* Li2PdAl (F-43m): PBE (remark: without LO-TO splitting) highest zone-center phonon frequency 433 cm⁻¹
* α-Sn (Fd-3m): optB88-vdW (remark: without LO-TO splitting) highest zone-center phonon frequency 163 cm⁻¹ [measured: Sn (diamond cubic (alpha-Sn), Fd-3m): highest zone-centre phonon 198 cm⁻¹ (film, 300 K, Raman spectroscopy)]